Computed values

1. B₅N₂As₃ (Imm2, orthorhombic): PET-MAD-S 1.6 (machine-learned potential) Voigt–Reuss–Hill shear modulus 90.82 GPa, VRH-averaged elastic modulus E 235.6 GPa
2. Sb (Pm-3m), at 1 GPa: PET-OMAD-S (machine-learned potential) Voigt–Reuss–Hill shear modulus 30.77 GPa, VRH-averaged elastic modulus E 79.69 GPa, stiffness matrix element C11 153.1 GPa, stiffness matrix element C12 20.56 GPa, stiffness matrix element C44 17.35 GPa, ν_H 0.295 [experiment: Sb (A7, R-3m) at ambient pressure: shear modulus = 20.7 GPa; Sb (R-3m) at ambient pressure: Young's modulus = 77.9 GPa (as-cast); Sb (rhombohedral, R-3m) at ambient pressure: Poisson's ratio = 0.33 (polycrystal, derived from measured elastic moduli)]
3. Ga₂AlSb₃ (gallium aluminum antimonide) (P3m1, trigonal): PET-MAD-S 1.6 (machine-learned potential) Voigt–Reuss–Hill shear modulus 27.42 GPa, VRH-averaged elastic modulus E 69.47 GPa, stiffness matrix element C11 91.77 GPa, stiffness matrix element C12 31.10 GPa, stiffness matrix element C13 25.61 GPa, stiffness matrix element C33 98.25 GPa
4. ordered WSe₁.₅Te₀.₅ (Pmc2₁, orthorhombic): PET-OMat-S+D3(BJ) (machine-learned potential) Voigt–Reuss–Hill shear modulus 33.12 GPa, VRH-averaged elastic modulus E 82.12 GPa, energy relative to the ordered Pmn21 structure -1.041 meV per atom, ν_H 0.240
5. WO₂ (tungsten oxide) (R3m, rhombohedral): rVV10 Voigt–Reuss–Hill shear modulus 62.72 GPa, VRH-averaged elastic modulus E 158.5 GPa, stiffness matrix element C11 507.3 GPa, stiffness matrix element C12 168.4 GPa, stiffness matrix element C13 15.51 GPa
6. cristobalite-type BPO₄, on the lattice of BAsO4: PBEsol Voigt–Reuss–Hill shear modulus 59.10 GPa, VRH-averaged elastic modulus E 123.0 GPa, stiffness matrix element C11 135.8 GPa, stiffness matrix element C12 -48.96 GPa, stiffness matrix element C13 26.78 GPa
7. beta-Sn3N4 (P63/m): PBE Voigt–Reuss–Hill shear modulus 34.58 GPa, VRH-averaged elastic modulus E 93.68 GPa, stiffness matrix element C11 143.0 GPa, stiffness matrix element C12 97.25 GPa, stiffness matrix element C13 63.71 GPa, stiffness matrix element C33 240.5 GPa [experiment: Sn3N4 (γ, spinel, Fd-3m): shear modulus = 64 GPa (nanoindentation)]
8. Zn4TeSe3 (P-43m): PET-OMat-S (machine-learned potential) Voigt–Reuss–Hill shear modulus 25.77 GPa, VRH-averaged elastic modulus E 66.25 GPa, stiffness matrix element C11 73.17 GPa, stiffness matrix element C12 40.55 GPa, stiffness matrix element C44 35.02 GPa
9. AlW2 (Fmmm): EAM (force field) (remark: doubtful: it relaxed to a cell whose proportions differ from the given one's by over 8%) Voigt–Reuss–Hill shear modulus 65.69 GPa, VRH-averaged elastic modulus E 171.8 GPa, ν_H 0.308, v_L (polycrystal) 4.255 km s⁻¹, transverse wave speed c_T in a polycrystalline solid 2.242 km s⁻¹, θ_D from the mean sound velocity 291.9 K
10. In3GaSb4 (P-43m): PBE (remark: doubtful) Voigt–Reuss–Hill shear modulus 18.27 GPa, VRH-averaged elastic modulus E 47.32 GPa, stiffness matrix element C11 55.65 GPa, stiffness matrix element C12 29.77 GPa, stiffness matrix element C44 23.03 GPa, ν_H 0.295
11. Ru-Co compound RuCo (Cmmm, orthorhombic): SevenNet-l3i5 (machine-learned potential) (remark: doubtful: it relaxed to a cell whose proportions differ from the given one's by over 8%) Voigt–Reuss–Hill shear modulus 85.48 GPa, VRH-averaged elastic modulus E 230.1 GPa
12. TlGaPAs (Pmm2), on the lattice of TlInPAs: PBE (remark: doubtful) Voigt–Reuss–Hill shear modulus 25.86 GPa, VRH-averaged elastic modulus E 59.73 GPa, ν_H 0.155, v_L (polycrystal) 3.420 km s⁻¹, transverse wave speed c_T in a polycrystalline solid 2.186 km s⁻¹, θ_D from the mean sound velocity 232.4 K
13. NaCl-type BaTe: rSCAN Voigt–Reuss–Hill shear modulus 17.99 GPa, VRH-averaged elastic modulus E 45.00 GPa, stiffness matrix element C11 72.04 GPa, stiffness matrix element C12 9.16 GPa, stiffness matrix element C44 12.15 GPa
14. TiCoNiSi₆ (titanium cobalt nickel silicide) (Imm2, orthorhombic): SevenNet-l3i5 (machine-learned potential) Voigt–Reuss–Hill shear modulus 45.27 GPa, VRH-averaged elastic modulus E 122.3 GPa, ν_H 0.350, v_L (polycrystal) 6.689 km s⁻¹, transverse wave speed c_T in a polycrystalline solid 3.211 km s⁻¹, θ_D from the mean sound velocity 445.6 K
15. Li-Cr-Ru compound LiCrRu₂ (Fm3̄m, cubic): MACE-MPA-0 (machine-learned potential) Voigt–Reuss–Hill shear modulus 68.59 GPa, VRH-averaged elastic modulus E 180.2 GPa, stiffness matrix element C11 244.3 GPa, stiffness matrix element C12 119.5 GPa, stiffness matrix element C44 73.06 GPa, ν_H 0.314
16. AlB₄N₄P (R3m, rhombohedral): MACE-MPA-0 (machine-learned potential) Voigt–Reuss–Hill shear modulus 126.6 GPa, VRH-averaged elastic modulus E 323.5 GPa, stiffness matrix element C11 399.2 GPa, stiffness matrix element C12 149.8 GPa, stiffness matrix element C13 135.0 GPa, stiffness matrix element C33 561.9 GPa
17. CdZn₂S₃ (cadmium zinc sulfide) (P3m1, trigonal): SevenNet-l3i5 (machine-learned potential) Voigt–Reuss–Hill shear modulus 22.50 GPa, VRH-averaged elastic modulus E 60.36 GPa, stiffness matrix element C11 97.06 GPa, stiffness matrix element C12 46.19 GPa, stiffness matrix element C13 42.46 GPa, stiffness matrix element C33 115.9 GPa
18. CsKH6GeO6 (R3): SevenNet-0 (machine-learned potential) Voigt–Reuss–Hill shear modulus 6.11 GPa, VRH-averaged elastic modulus E 16.90 GPa, stiffness matrix element C11 34.89 GPa, stiffness matrix element C12 18.15 GPa, stiffness matrix element C13 21.95 GPa, stiffness matrix element C33 25.60 GPa
19. Ge₂BiSbTe₅ (P1, triclinic), P1 order with 56% unlike pairs: PET-OMat-S (machine-learned potential) Voigt–Reuss–Hill shear modulus 12.92 GPa, VRH-averaged elastic modulus E 31.46 GPa, highest Gamma-point phonon wavenumber of the calculated cell 164.3 cm-1, energy relative to the ordered Cm structure -2.806 meV per atom
20. Hf₂Si₂PBr (P4mm, tetragonal): PET-OMAD-S (machine-learned potential) Voigt–Reuss–Hill shear modulus 82.53 GPa, VRH-averaged elastic modulus E 201.3 GPa, stiffness matrix element C11 208.3 GPa, stiffness matrix element C12 84.16 GPa, stiffness matrix element C13 75.20 GPa, stiffness matrix element C33 191.6 GPa
21. ordered Mg₀.₁₂₅Hg₀.₈₇₅O (P3m1, trigonal): SevenNet-0 (machine-learned potential) Voigt–Reuss–Hill shear modulus 11.86 GPa, VRH-averaged elastic modulus E 33.96 GPa, stiffness matrix element C11 91.98 GPa, stiffness matrix element C12 68.30 GPa, stiffness matrix element C13 77.13 GPa, stiffness matrix element C33 137.1 GPa
22. InGaAs2 (P3m1): PBE Voigt–Reuss–Hill shear modulus 29.26 GPa, VRH-averaged elastic modulus E 74.00 GPa, stiffness matrix element C11 93.14 GPa, stiffness matrix element C12 35.45 GPa, stiffness matrix element C13 25.64 GPa, stiffness matrix element C33 112.5 GPa
23. FeCoPd2 (Fm-3m): EAM (force field) Voigt–Reuss–Hill shear modulus 28.43 GPa, VRH-averaged elastic modulus E 80.73 GPa, stiffness matrix element C11 169.0 GPa, stiffness matrix element C12 167.0 GPa, stiffness matrix element C44 89.89 GPa, ν_H 0.420
24. Zr-Ni compound ZrNi₃ (Pm3̄m, cubic), on the lattice of TiNi3: PBEsol Voigt–Reuss–Hill shear modulus 115.5 GPa, VRH-averaged elastic modulus E 307.9 GPa, stiffness matrix element C11 423.9 GPa, stiffness matrix element C12 247.8 GPa, stiffness matrix element C44 138.5 GPa, maximum spin magnetic moment on a single atom 0.000 μB
25. ordered CdS₀.₅Se₀.₅ (R3m, rhombohedral): LDA Voigt–Reuss–Hill shear modulus 17.11 GPa, VRH-averaged elastic modulus E 47.04 GPa, stiffness matrix element C11 90.96 GPa, stiffness matrix element C12 50.48 GPa, stiffness matrix element C13 45.59 GPa
26. zinc blende AlSb: rev-vdW-DF2 Voigt–Reuss–Hill shear modulus 28.86 GPa, VRH-averaged elastic modulus E 72.39 GPa, stiffness matrix element C11 76.12 GPa, stiffness matrix element C12 35.49 GPa, stiffness matrix element C44 36.53 GPa [experiment: shear modulus = 31.1 GPa (zincblende, isotropic polycrystal average), Young's modulus = 83 GPa (polycrystal, 298 K), C11 = 89.4 GPa (cubic ZnS structure), C12 = 44.3 GPa (cubic ZnS structure), C44 = 40.76 GPa]
27. SiC (R3̄m, rhombohedral): PBE Voigt–Reuss–Hill shear modulus 160.0 GPa, VRH-averaged elastic modulus E 375.5 GPa, stiffness matrix element C11 455.8 GPa, stiffness matrix element C12 74.70 GPa, stiffness matrix element C13 45.13 GPa [experiment: SiC (alpha, P63mc): shear modulus = 186 GPa (293 K); SiC (α, P63mc): Young's modulus = 490 GPa (single crystal, whisker, tensile modulus along whisker axis)]
28. RuIr₂Si₆ (ruthenium iridium silicide) (I4/mmm, tetragonal): PET-OMat-S (machine-learned potential) Voigt–Reuss–Hill shear modulus 46.07 GPa, VRH-averaged elastic modulus E 127.3 GPa, stiffness matrix element C11 252.5 GPa, stiffness matrix element C12 129.1 GPa, stiffness matrix element C13 154.5 GPa, stiffness matrix element C33 232.5 GPa
29. TiMo₂NiSi₄ (titanium molybdenum nickel silicide) (Pm, monoclinic): SevenNet-0 (machine-learned potential) (remark: doubtful: it relaxed to a cell whose proportions differ from the given one's by over 8%) Voigt–Reuss–Hill shear modulus 32.33 GPa, VRH-averaged elastic modulus E 91.39 GPa
30. Al4Se3S (P3m1): PET-MAD-S 1.6+D3(BJ) (machine-learned potential) Voigt–Reuss–Hill shear modulus 18.67 GPa, VRH-averaged elastic modulus E 47.06 GPa, stiffness matrix element C11 104.2 GPa, stiffness matrix element C12 29.21 GPa, stiffness matrix element C13 10.37 GPa, stiffness matrix element C33 34.45 GPa
31. half-Heusler MgPtSb (F-43m): SevenNet-l3i5 (machine-learned potential) Voigt–Reuss–Hill shear modulus 28.32 GPa, VRH-averaged elastic modulus E 76.77 GPa, stiffness matrix element C11 117.5 GPa, stiffness matrix element C12 73.89 GPa, stiffness matrix element C44 33.75 GPa, ν_H 0.355
32. Li₂HfMoO₆ (lithium hafnium molybdenum oxide) (R3̄, rhombohedral): SevenNet-l3i5 (machine-learned potential) Voigt–Reuss–Hill shear modulus 73.77 GPa, VRH-averaged elastic modulus E 187.4 GPa, stiffness matrix element C11 231.6 GPa, stiffness matrix element C12 68.38 GPa, stiffness matrix element C13 102.2 GPa, stiffness matrix element C33 217.7 GPa